Computed values

Within r²SCAN, Fe7GaAl4 (P-3m1, no. 164) is found to have a net spin moment of 1.29 μB per atom.
Within r²SCAN, a (010)-oriented slab of Ti4Fe2As3 (about 11 Å thick ({10-10} on the underlying hexagonal axes), with Nb for the outermost Ti) is found to have a net spin moment of 0.44 μB per atom.
Al4Co4Ni4Cu3Ag (Immm) was studied in r²SCAN, where its net spin moment equals 0.25 μB per atom.
FePd4Pt4 (C2/m, no. 12) was studied in optB86b-vdW, where its net spin moment equals 0.53 μB per atom.
Within GGA-PBEsol, Pt2NiAg (110) (P4/mmm, no. 123) (5.8 Å film) is found to have a net spin moment of 0.26 μB per atom.
CoCu8 (I4/mmm, no. 139) was studied in GGA-PBEsol, where its net spin moment equals 0.12 μB per atom.
Within r²SCAN, Rb2OsCl4Br2 (101) (I4/mmm, no. 139) (11.6 Å film) is found to have a net spin moment of 0.22 μB per atom.
A (110)-oriented slab of Ir2CoZn (about 8 Å thick, with Fe for the outermost Co) was studied in GGA-PBEsol, where its net spin moment equals 0.54 μB per atom.
Within r²SCAN, LiSr2RuO6 (I4/m, no. 87) is found to have a net spin moment of 0.10 μB per atom.
Within HSE06, La3FeC3 (001) (Cmcm, no. 63) (10.9 Å film) is found to have a net spin moment of 0.27 μB per atom.
GdP (Fm-3m) was studied in OFR2, where its net spin moment equals 3.49 μB per atom.
SmMnSi (P4/nmm) was studied in HSE06, where its net spin moment equals 3.33 μB per atom.
Within HISS, BaOsF6 (11-20) (R-3, no. 148) (3.7 Å film) is found to have a net spin moment of 0.25 μB per atom.
Within GGA-PBEsol, GdCr2Si2 (100) (I4/mmm, no. 139) (7.6 Å film) (remark: doubtful) is found to have a net spin moment of 1.67 μB per atom.
KSmS2 (11-20) (R-3m, no. 166) (6.2 Å film) was studied in GGA-PBEsol, where its net spin moment equals 1.25 μB per atom.
ZrTi3Cu2Au6 (I4mm, no. 107) was studied in GGA-PBEsol, where its net spin moment equals 0.10 μB per atom.
FePt3 (I4/mmm) was studied in N12, where its net spin moment equals 0.99 μB per atom. In the lab, FePt3 (disordered fcc, Fm-3m) shows a saturation moment per atom of 1 μB (disordered by cold working, low temperature).
Within HSE06, Sc2Mn3Cd4 (Fmmm, no. 69) is found to have a net spin moment of 1.34 μB per atom.
InFe2Co9N3 (P-3m1, no. 164) was studied in r²SCAN, where its net spin moment equals 1.30 μB per atom.
Within GGA-PBEsol, HfFeIr2CoNiGa2 (I212121) is found to have a net spin moment of 0.41 μB per atom.
Within r²SCAN, Co2NiAg (110) (P4mm, no. 99) (7.3 Å film) is found to have a net spin moment of 1.08 μB per atom.
EuGa4 (100) (I4/mmm, no. 139) (6.5 Å film) was studied in HISS, where its net spin moment equals 1.47 μB per atom.
The (110) surface of ErAu2In (Fm-3m) (4.9 Å film) was studied in EV93, where its net spin moment equals 0.61 μB per atom.
Within LDA, CoNi3Au2Cu2N2 (Fmmm, no. 69) is found to have a net spin moment of 0.12 μB per atom.
Within HSE06, the (11-20) surface of CsCeS2 (R-3m) (4.2 Å film) is found to have a net spin moment of 0.25 μB per atom.
YVO3 (001) (Pnma, no. 62) (5.2 Å film) was studied in r²SCAN, where its net spin moment equals 0.40 μB per atom.
Within AM05, a (100)-oriented slab of Rb2NaMnF6 (about 12 Å thick) is found to have a net spin moment of 0.40 μB per atom.
Within AM05, ZrCr3Mo3P4 (P-6m2, no. 187) is found to have a net spin moment of 0.00 μB per atom.
epsilon-Fe3Ge (10-11) (12.0 Å film) was studied in optPBE-vdW, where its net spin moment equals 1.58 μB per atom.
Within r²SCAN, a (101) film of Sr3Co2O4Cl2 (about 8 Å thick, with Fe for the outermost Co) is found to have a net spin moment of 0.55 μB per atom.
Within HSE12s, GdCrO4 (gadolinium chromate(V)) (I41/amd, no. 141) is found to have a net spin moment of 1.33 μB per atom. When it is measured, the saturation moment per atom is 1.312 μB (powder, 4 K, SQUID magnetometry at 9 T).
Co4Ni3 (Immm, no. 71) was studied in PBEsol+SOC, where its net spin moment equals 1.20 μB per atom.